{"compound": "ordered Hf3.5Zr0.5N3", "space_group": "Pm, #6", "method": "DFT (PBEsol)", "density of states within about 0.4 eV of the Fermi level [states/eV per atom]": 0.353}
{"compound": "Zr3Cr8Al", "space_group": "P3m1", "system": "neutral Al-on-Cr antisite (site 1 of 4), 36-atom cell", "method": "DFT-LDA", "density of states within about 0.4 eV of the Fermi level [states/eV per atom]": 1.057}
{"compound": "ordered In3Te1.5Se0.5S2", "space_group": "P1, #1", "method": "r2SCAN meta-GGA", "density of states within about 0.4 eV of the Fermi level [states/eV per atom]": 0.215, "energy of mixing from In3Se2S2 and In3Te2S2 in the C2/m structure [meV/atom]": 3.227}
{"compound": "Hf5IrNi2", "space_group": "Fmmm", "system": "neutral B interstitial, 32-atom cell", "method": "DFT-LDA", "density of states within about 0.4 eV of the Fermi level [states/eV per atom]": 0.917}
{"compound": "LaZnC", "space_group": "C2/m, #12", "system": "Ni_Zn defect, site fraction 1/8", "method": "HSE06 hybrid DFT", "density of states within about 0.4 eV of the Fermi level [states/eV per atom]": 0.571}
{"compound": "alpha-Sn", "space_group": "Fd-3m", "system": "Fe substituting for Sn, 12.5% Fe", "method": "HSEsol", "density of states within about 0.4 eV of the Fermi level [states/eV per atom]": 0.294, "spin polarisation near the Fermi level [%]": 40.32, "net spin moment of the cell [μB]": 3.998, "largest spin moment on one atom [μB]": 3.607}
{"compound": "FeTeSe", "space_group": "P2/m, #10", "system": "Cl_Se defect, site fraction 1/8", "method": "r2SCAN meta-GGA", "density of states within about 0.4 eV of the Fermi level [states/eV per atom]": 0.283, "spin polarisation near the Fermi level [%]": -2.17, "net spin moment of the cell [μB]": 0.993, "largest spin moment on one atom [μB]": 0.471}
{"compound": "neptunium phosphide", "space_group": "Pm-3m, #221", "method": "r2SCAN meta-GGA", "density of states within about 0.4 eV of the Fermi level [states/eV per atom]": 1.026, "spin polarisation near the Fermi level [%]": 87.31, "largest spin moment on one atom [μB]": 3.656, "experiment": "NpP (Fm-3m): ordered moment 2.2 μB (for Np)"}
{"compound": "BaZn2Ga6", "space_group": "P4/mmm, #123", "system": "V_Zn⁰ defect, supercell of 36 atoms", "method": "DFT (PBEsol)", "density of states within about 0.4 eV of the Fermi level [states/eV per atom]": 0.353}
{"compound": "Ir7Al", "space_group": "Fm-3m", "system": "Hg substituting for Al, 1 in 4", "method": "DFT-LDA", "density of states within about 0.4 eV of the Fermi level [states/eV per atom]": 0.826}
{"compound": "Ta3NbMoS10", "space_group": "R3m, #160", "system": "V_S⁰ defect (site 6 of 10), supercell of 45 atoms", "method": "HSE12", "density of states within about 0.4 eV of the Fermi level [states/eV per atom]": 0.361}
{"compound": "V5S4", "space_group": "I4/m", "system": "Ag substituting for V (12-fold site), 1 in 15", "method": "DFT (PBEsol)", "density of states within about 0.4 eV of the Fermi level [states/eV per atom]": 0.660}
{"compound": "CeIrIn5", "space_group": "P4/mmm", "method": "TM", "density of states within about 0.4 eV of the Fermi level [states/eV per atom]": 0.794, "spin polarisation near the Fermi level [%]": 41.80, "largest spin moment on one atom [μB]": 0.776}
{"compound": "Ca2AgTeO6", "space_group": "P1, #1", "system": "V_O⁰ defect (site 2 of 6), supercell of 30 atoms", "method": "mBEEF", "density of states within about 0.4 eV of the Fermi level [states/eV per atom]": 0.139}
{"compound": "DyTi2Ga4", "space_group": "I4/mmm", "method": "r2SCAN meta-GGA", "density of states within about 0.4 eV of the Fermi level [states/eV per atom]": 0.816, "spin polarisation near the Fermi level [%]": -37.87, "largest spin moment on one atom [μB]": 4.812}
{"compound": "TiNbMo2", "space_group": "F-43m, #216", "method": "HSE12s", "density of states within about 0.4 eV of the Fermi level [states/eV per atom]": 0.968}